DFT results

MgRuSn2O6 (C2/m, No. 12) by PBEsol -> incompressibility 136 GPa
NaSnAs (R3m) by MACE-MPA-0 (machine-learned potential) -> incompressibility 29 GPa
ordered InP0.75Sb0.25 (R3m, No. 160) by PET-MAD-S 1.6 (machine-learned potential) -> incompressibility 58 GPa
BaBi2O6 (P-31m, No. 162) by PET-OMAD-S (machine-learned potential) -> incompressibility 70 GPa
B2 cesium iodide, at p = 0.5 GPa by LDA -> incompressibility 19 GPa; vs measured: CsI (CsCl type, Pm-3m) at ambient pressure: bulk modulus 12.6 GPa (286 K, adiabatic, from single-crystal constants, ultrasonic pulse)
Ga5AlP3Sb3 (P3m1, No. 156) by PET-MAD-S 1.6 (machine-learned potential) -> incompressibility 62 GPa
rhombohedral gallium fluoride by PBEsol -> incompressibility 38 GPa; vs measured: bulk modulus 28 GPa (powder, angle-dispersive X-ray diffraction up to 10 GPa)
Sr2NiCuAs2 (P-6m2, No. 187) by SevenNet-l3i5 (machine-learned potential) -> incompressibility 59 GPa
Ti3HfCN3 (P4mm, No. 99) by MACE-MPA-0 (machine-learned potential) -> incompressibility 268 GPa
MgCu2SnSe4 (I-4) by PBEsol -> incompressibility 60 GPa
Si3GeSn2 (P3m1, No. 156) by PBEsol -> incompressibility 65 GPa
CdAlPSe (R3m) by PBEsol -> incompressibility 68 GPa
Cd4HgS3Se2 (Imm2, No. 44) by Stillinger-Weber (force field) -> incompressibility 59 GPa
LiYAuTl (F-43m, No. 216) by vdW-DF -> incompressibility 64 GPa
MgScAgNi (F-43m, No. 216) by HSE06 -> incompressibility 87 GPa
TaNb2 (Fd-3m, No. 227) by PBEsol -> incompressibility 194 GPa
Mn2RhIn (F-43m, No. 216) by HSE06 (remark: not the ground state) -> incompressibility 117 GPa
Nb3Sb (Pm-3n), at 8 GPa by PET-OMAD-S (machine-learned potential) -> incompressibility 201 GPa
TiPtSTe3 (Pm, No. 6) by HSE06+D3(BJ) -> incompressibility 47 GPa
LiCd2AlSe4 (I-4) by PBEsol -> incompressibility 45 GPa
Ru2IrCuAl2 (F222, No. 22) by PET-OMAD-S (machine-learned potential) -> incompressibility 207 GPa
Ta3Os2RuFe3Zn3 (Imm2, No. 44) by PET-OMat-S (machine-learned potential) -> incompressibility 207 GPa
Ag8Al (I4/mmm, No. 139) by GFN1-xTB (tight binding) -> incompressibility 101 GPa
Rb2CdZrO4 (I-4, No. 82) by MACE-MPA-0 (machine-learned potential) -> incompressibility 32 GPa